[PBEsol] monoclinic La3Si4Sn2 (C2/m): density of states within about 0.2 eV of the Fermi energy = 0.564 states/eV per atom
[OFR2] Sc4SbTe4 (C2/m): density of states within about 0.2 eV of the Fermi energy = 0.338 states/eV per atom
[r²SCAN+rVV10] orthorhombic Ta5VRhSb (Pmm2): density of states within about 0.2 eV of the Fermi energy = 0.949 states/eV per atom, spin polarisation near the Fermi level = 18.71 %, highest spin moment of any atom = 1.170 μB
[v2-sregTM] tetragonal Cu2FeGaSe4 (I-42m): density of states within about 0.2 eV of the Fermi energy = 0.519 states/eV per atom, spin polarisation near the Fermi level = 7.49 %, highest spin moment of any atom = 3.150 μB
[optB88-vdW] tetragonal Nb2Mg (I4/mmm): density of states within about 0.2 eV of the Fermi energy = 1.206 states/eV per atom, average band velocity magnitude at E_F = 3.053 10⁵ m/s
[EV93] tetragonal Hf2Ge (I4/mcm), +0.8% biaxial strain in the (110) plane (remark: doubtful): density of states within about 0.2 eV of the Fermi energy = 0.383 states/eV per atom
[LDA (VWN)] tetragonal Pb3HgTe4 (P4/mmm): density of states within about 0.2 eV of the Fermi energy = 0.443 states/eV per atom
[rev-vdW-DF2] BaPd2Ga (R-3m), -1.5% biaxial strain in the (0001) plane, other dimensions held: density of states within about 0.2 eV of the Fermi energy = 0.466 states/eV per atom, average band velocity magnitude at E_F = 5.091 10⁵ m/s
[PBEsol] hexagonal tantalum(III) nitride (P63/mmc): density of states within about 0.2 eV of the Fermi energy = 0.177 states/eV per atom
[r2SCAN] tetragonal Hf2ZrGe2 (P4/mbm): density of states within about 0.2 eV of the Fermi energy = 0.668 states/eV per atom, G_Hill = 89.76 GPa, Young's modulus (Voigt–Reuss–Hill average) = 221.0 GPa, second-order elastic constant C11 = 276.2 GPa, second-order elastic constant C12 = 61.22 GPa, second-order elastic constant C13 = 89.29 GPa
[r2SCAN] orthorhombic Ca2Co2SiN (Immm): density of states within about 0.2 eV of the Fermi energy = 0.489 states/eV per atom
[PBEsol] tetragonal Ti2Rh (I4/mmm), at 10 GPa: density of states within about 0.2 eV of the Fermi energy = 0.426 states/eV per atom, average band velocity magnitude at E_F = 4.595 10⁵ m/s
[optB86b-vdW+U] tetragonal UPdAs2 (P4/nmm): density of states within about 0.2 eV of the Fermi energy = 1.336 states/eV per atom, spin polarisation near the Fermi level = 75.33 %, highest spin moment of any atom = 1.295 μB [expt.: ordered moment = 1.69 μB (for U, 8.7 K, neutron diffraction)]
[SCAN] Hf2Ti3N5 (I4/mmm): density of states within about 0.2 eV of the Fermi energy = 0.382 states/eV per atom
[r²SCAN+D3(BJ)] monoclinic TaPtSe3Te (Cm), -1% biaxial strain in the (100) plane: density of states within about 0.2 eV of the Fermi energy = 0.555 states/eV per atom, ΔE vs. the undeformed cell = 1.928 meV per atom, direction-averaged in-plane stress σ_ip (positive for tension) = -1.296 GPa
[PBEsol] TiCo4Al3 (P4/mmm): density of states within about 0.2 eV of the Fermi energy = 0.601 states/eV per atom
[r2SCAN] BaSrHg2Sb2 (P-3m1), at 4 GPa: density of states within about 0.2 eV of the Fermi energy = 0.290 states/eV per atom
[r2SCAN] triclinic Ba2HfBiO6 (P-1), -2.4% biaxial strain in the (010) plane: density of states within about 0.2 eV of the Fermi energy = 0.238 states/eV per atom, direction-averaged in-plane stress σ_ip (positive for tension) = -5.895 GPa
[LDA] tetragonal TaAlGe (I4mm): density of states within about 0.2 eV of the Fermi energy = 0.839 states/eV per atom, average band velocity magnitude at E_F = 3.549 10⁵ m/s
[r²SCAN+SOC] hexagonal Ba4Pt2AuZn (P-6m2), +2.4% biaxial strain in the (11-20) plane, other dimensions held: density of states within about 0.2 eV of the Fermi energy = 0.697 states/eV per atom
[HSE06] Heusler MnFe2Si, +2% biaxial strain in the (001) plane, other dimensions held: density of states within about 0.2 eV of the Fermi energy = 0.464 states/eV per atom, spin polarisation near the Fermi level = -36.20 %, highest spin moment of any atom = 3.203 μB
[LAK] monoclinic Sc2FeC2 (C2/m): density of states within about 0.2 eV of the Fermi energy = 0.405 states/eV per atom, spin polarisation near the Fermi level = -18.04 %, highest spin moment of any atom = 2.209 μB
[r2SCAN] hexagonal Ti6ZnBi2 (P-62m), on the lattice of Zr6ZnBi2: density of states within about 0.2 eV of the Fermi energy = 0.864 states/eV per atom
[AM05] rhombohedral KRuBi2O6 (R3): density of states within about 0.2 eV of the Fermi energy = 0.516 states/eV per atom, spin polarisation near the Fermi level = -32.12 %, highest spin moment of any atom = 0.645 μB